First-principles data

r2SCAN meta-GGA predicts that orthorhombic Ca₄N₂Se (Cmcm, orthorhombic) (P = 10 GPa) has a theoretical bandgap of 1.25 eV. DFT-LDA gives orthorhombic Al₃Au₂PtZr₂Hf (Amm2, orthorhombic) (-4.5% equibiaxial strain in (001)) an electronic DOS in a window of about ±0.2 eV centered on the Fermi energy of 0.374 states/eV per atom. PET-OMat-S (machine-learned potential) gives monoclinic ytterbium indium oxide (YbIn₂O₄) (C2/m, monoclinic) (sheared by +3% between the [0001] and [11̄00] axes) a strain energy per atom of 1.650 meV per atom and a τ_shear of 1.141 GPa. DFT (PBEsol) predicts that tetragonal Cd₂SeTe (P4/nmm, tetragonal) has an electronic DOS in a window of about ±0.2 eV centered on the Fermi energy of 0.323 states/eV per atom. r2SCAN meta-GGA predicts that tetragonal intermetallic Mg₃CoAu₂ (P4/mmm, tetragonal) has a compression modulus of 98 GPa. AM05 gives rhombohedral Cr₂Ti₂C₃N (R3̄m, rhombohedral) a theoretical bandgap of 0.00 eV. HSE06 hybrid DFT gives L10 FeNi (P4/mmm, tetragonal) (sheared by +6.75% between the [001] and [110] axes) a net spin moment of 1.83 μB/atom. Experiment gives unstrained Fe0.5Ni0.5 (alloy, Fm-3m) a saturation moment per atom of 1.65 μB (magnetisation). vdW-DF2 predicts that rhombohedral hafnium bismuth nitride (Hf₂BiN) (R3m, rhombohedral) has an electronic DOS in a window of about ±0.2 eV centered on the Fermi energy of 0.522 states/eV per atom and an avg. Fermi velocity vF of 4.507 10⁵ m/s.